First-principles data

DFT-HSE06 run on ordered Ti0.5Zr0.5O2 (P21/c, monoclinic) finished: calculated band gap = 3.73 eV; vs expt.: Ti0.5Zr0.5O2 (alloy, Pbcn): band gap 3.65 eV (diffuse reflectance at room temperature)
r2SCAN+D3(BJ) run on rhombohedral bismuth(III) selenide, nanosheet, layer count 3 finished: hole mass (harmonic mean over directions) = 0.770 m_e
vdW-DF-cx run on AgSiF6 (P-1, triclinic) finished: density of states within about 0.2 eV of the Fermi level = 0.750 states/eV per atom
DFT-PBEsol run on rock salt sodium fluoride (Fm-3m, cubic) finished: static dielectric constant = 5.1; vs expt.: static permittivity 4.9 (NaCl type)
PBEsol+D3(BJ) run on InGaAsSb (R3m), (11-20) surface, 6.6 Å film (remark: doubtful: it includes the strain energy of another functional's geometry) finished: surface energy = 0.79 J/m²
DFT-r2SCAN run on Ru2PtNi (P4mm), (110) surface, 7.6 Å film finished: work function = 5.10 eV
DFT-PBEsol run on 4H-ZnS (P63mc), P substituting for S (site 1 of 2), 1 in 16 finished: lattice constant a = 3.771 Å, lattice constant c = 12.46 Å, mean distance from the doped site to its 4 nearest neighbours = 2.301 Å, change in volume per atom = 0.181 %
optB86b-vdW run on ordered In0.25Ga0.75Te (I422, tetragonal) finished: calculated band gap = 0.00 eV